According to PBEsol+SOC, NiSnO3 (nickel stannate) in No. 148 (-2.25% uniaxial strain along [11-20]) has a total magnetic moment per atom of 0.40 μB per atom.
At the DFT (LDA) level, Si1 Te8 V4 in No. 216 (remark: doubtful: the run may have ended in a false, metastable or unconverged electronic or spin state) shows a total magnetic moment per atom of 0.25 μB per atom.
At the r2SCAN+rVV10 level, TiTe2 in I4/mmm shows a total magnetic moment per atom of 0.47 μB per atom.
Experimentally, Fe3Ge (Ni3Sn type, P63/mmc) has a saturation moment per atom of 1.43 μB. According to DFT-HSE06, Fe3Ge (iron germanide) in No. 223 has a total magnetic moment per atom of 2.10 μB per atom.
At the DFT-HSE06 level, Cd2Mn5Te7 (cadmium manganese telluride) in No. 160 (remark: not the ground state) shows a total magnetic moment per atom of 1.79 μB per atom.
At the DFT-PBEsol level, TaFe2Al intermetallic in No. 225 (on the lattice of VFe2Al) shows a total magnetic moment per atom of 0.00 μB per atom.
At the LAK level, Zr4WCr intermetallic in No. 123 shows a total magnetic moment per atom of 0.32 μB per atom.
At the AM05 level, PtCoZnGa intermetallic in No. 216 (remark: not the ground state) shows a total magnetic moment per atom of 0.09 μB per atom.
According to OFR2, Cu2Co2PtNi intermetallic in No. 123 (+1% biaxial strain in the (001) plane) has a total magnetic moment per atom of 0.70 μB per atom.
According to optB88-vdW, Co2Fe3 intermetallic in No. 12 (-1.2% biaxial strain in the (001) plane) has a total magnetic moment per atom of 2.21 μB per atom.
According to HSE06+D3(BJ), Mo2 S5 Se1 V1 in No. 156 (on the lattice of WMo2S5Se) has a total magnetic moment per atom of 0.11 μB per atom.
According to DFT-HSE06, C1 Cr1 N2 Nb2 in No. 71 (-3% biaxial strain in the (010) plane) has a total magnetic moment per atom of 0.00 μB per atom.
At the DFT-PBEsol level, Ru3CoNi2 intermetallic in No. 47 (on the lattice of Fe3CoNi2) shows a total magnetic moment per atom of 0.17 μB per atom.
At the DFT-PBEsol level, CePt5 intermetallic in No. 191 shows a total magnetic moment per atom of 0.07 μB per atom.
In experiments on GdCo3B2 (P6/mmm), the saturation moment per atom is 1.15 μB (magnetization). According to WC, GdCo3B2 in P6/mmm has a total magnetic moment per atom of 1.16 μB per atom.
According to HISS, Fe5Ni in P4/mmm (+1.5% uniaxial strain along [001]) (remark: not the ground state; doubtful: the cells may be in different spin or electronic states, so their differences needn't come from the stated change) has a total magnetic moment per atom of 2.68 μB per atom.
At the DFT-r2SCAN level, TiAu2 intermetallic in No. 139 shows a total magnetic moment per atom of 0.18 μB per atom.
According to BEEF-vdW, Cu2InO4 (copper indium oxide) in No. 88 has a total magnetic moment per atom of 0.09 μB per atom.
According to WC, Sr2LaRuO6 in P-1 (remark: not the ground state) has a total magnetic moment per atom of 0.30 μB per atom.
According to optB86b-vdW, RhCuAg4 intermetallic in No. 47 has a total magnetic moment per atom of 0.06 μB per atom.
According to DFT-r2SCAN, Cu7Co intermetallic in No. 225 (on the lattice of Rh7Co) has a total magnetic moment per atom of 0.25 μB per atom.
According to optPBE-vdW, Sr2MnO3 (strontium manganese oxide) in No. 71 (on the lattice of Sr2CuO3) has a total magnetic moment per atom of 0.58 μB per atom.
According to PBEsol+SOC, Y2MnRe3Al4C2 in Fmmm has a total magnetic moment per atom of 0.11 μB per atom.
According to DFT (LDA), Ti3ReAu2 intermetallic in No. 123 has a total magnetic moment per atom of 0.00 μB per atom.